DFT-PBE run on double perovskite Ba2ScTaO6 (Fm-3m) finished: density = 6.96 g/cm³, decomposition energy ΔEd (compound minus competing phases) = -76 meV atom⁻¹, E_coh per atom = 6.67 eV per atom
DFT-HSE06 run on AcLaNa2O4 (#11) finished: theoretical Eg^dir = 4.32 eV
the Hubbard-I limit (on PBEsol, with multiplets scaled to measurement) run on Bi2Sm3 (#139) finished: position of the empty 4f level relative to EF = 0.60 eV, Ln valence from DFT+Hubbard-I = 3
r²SCAN+U run on Mn7O8 (#82) finished: maximum local magnetic moment = 4.01 Bohr magnetons, μ0M = 0.30 T, energy of the lowest non-ferromagnetic order relative to the ferromagnetic state = -145 meV per magnetic atom
DFT-r2SCAN run on PSU (#129) finished: average volume per atom = 20 A^3/atom; vs experiment: volume 19.34 Å³/atom (diffraction)
DFT-r2SCAN run on Ta2W2Re3Ni2 (I4/mmm) finished: density = 17.64 g/cm³, E_coh per atom = 7.27 eV per atom, N(EF) = 0.51 per eV per atom
DFT-r2SCAN run on GaV3Zr2 (#194) finished: ΔEf = -0.2 eV per atom
DFT-HSE06 run on KMo3Se3 (#176) finished: density = 5.64 g/cm³
DFT-r2SCAN run on AgPt3Zn4 (#139) finished: net magnetization = 0.0 μ_B/atom
r²SCAN+rVV10 run on BiRb3Se3 (#198) finished: average volume per atom = 37 A^3/atom
DFT-r2SCAN run on Ba2CrRuO6 (R-3m), transition: Curie finished: energy of the spin-disordered state relative to the magnetically ordered state = 183 meV per spin, fraction of the local moment magnitude retained in the spin-disordered state = 103 %, change in pressure from ordered to disordered local moments = 1.2 GPa
DFT-HSE06 run on AlCuGeS4 (#82) finished: theoretical band gap = 3.0 eV
r²SCAN+U run on Sr2CoSbO6 (C2/m) finished: ΔEf = -2.3 eV per atom
DFT-r2SCAN run on AlB2-type CaGa2 finished: net magnetization = 0.0 μ_B/atom
DFT-r2SCAN run on LiLuSi (P-62m), no spin finished: average volume per atom = 19 A^3/atom
HSE06+D3 run on O6Pd3Te (#166) finished: theoretical Eg^dir = 2.37 eV, density = 6.74 g/cm³
DFT-HSE06 run on BaKLu3O6 (#5) finished: theoretical Eg^dir = 5.36 eV
DFT-PBE run on CoSb2O6 (P42/mnm) finished: maximum local magnetic moment = 2.49 Bohr magnetons, μ0M = 0.00 T, magnitude of the spin polarization at the Fermi level = 0.0 %, energy of the lowest non-ferromagnetic order relative to the ferromagnetic state = -10 meV per magnetic atom; vs experiment: ordered moment 3.3 μB (for Co, give or take 0.2, extrapolated to 0 K, by neutron diffraction)
vdW-DF-cx run on AsP2SbSe6 (#8), spin-unpolarized finished: average volume per atom = 23 A^3/atom
DFT-r2SCAN run on C6GdRh (#189) (remark: the magnetic order is undecided) finished: maximum local magnetic moment = 6.98 Bohr magnetons, μ0M = 0.00 T, magnitude of the spin polarization at the Fermi level = 0.0 %, energy of the lowest non-ferromagnetic order relative to the ferromagnetic state = -3 meV per magnetic atom
r²SCAN+rVV10 run on CsNi8Bi8 (Cmmm) finished: net magnetization = 0.0 μ_B/atom
DFT-HSE06 run on La3N3O4Ti2 (#119) finished: theoretical band gap = 2.2 eV
DFT-HSE06 run on BiCaK (#194) finished: theoretical band gap = 0.4 eV
DFT-r2SCAN run on TeO3 (tellurium trioxide) (#182) finished: average volume per atom = 11 A^3/atom; vs experiment: TeO3 (R-3c): volume 11.35 Å³/atom (diffraction)